DFT results

MACE-MPA-0 (machine-learned potential) gives CaLaO6Ru2 in Fm-3m a cell volume per atom of 12.5 Å³/atom.
PET-OMat-S (machine-learned potential) gives PdPt2Si4Ti in Pm (-3% biaxial strain in the (001) plane) a cell volume per atom of 14.9 Å³/atom.
MACE-MPA-0 (machine-learned potential) gives ordered Ta0.25Nb0.75C in Pmmm (+3% uniaxial strain along [001]) a cell volume per atom of 11.5 Å³/atom.
GGA-PBE gives CuLi in R-3m a cell volume per atom of 13.0 Å³/atom.
PET-OMat-S (machine-learned potential) gives KRbS3 in Cmc21 (-3% uniaxial strain along [001]) a cell volume per atom of 29.7 Å³/atom.
GGA-PBEsol predicts that Mo6RuNi in Pm-3 has a cell volume per atom of 14.6 Å³/atom.
GGA-PBE predicts that TiS in P63/mmc (+0.75% biaxial strain in the (0001) plane) has a cell volume per atom of 15.0 Å³/atom. As measured, unstrained TiS (P63/mmc) has a volume of 15.18 Å³/atom (diffraction).
GGA-PBE predicts that ordered Si0.875Ge0.125 in P-43m has a cell volume per atom of 20.9 Å³/atom.
MACE-MPA-0+D3(BJ) (machine-learned potential) predicts that Ba2Hf3O9Sr in Cmmm has a cell volume per atom of 14.4 Å³/atom.
r2SCAN meta-GGA predicts that ThCoAl4 in Cmcm has a cell volume per atom of 17.9 Å³/atom.
PET-MAD-S 1.6 (machine-learned potential) gives C5Ta4Zr in R-3m (+2.4% uniaxial strain along [0001]) a cell volume per atom of 11.6 Å³/atom.
DFT-LDA predicts that Nb5CN4 in R-3m (at 3 GPa) has a cell volume per atom of 10.4 Å³/atom.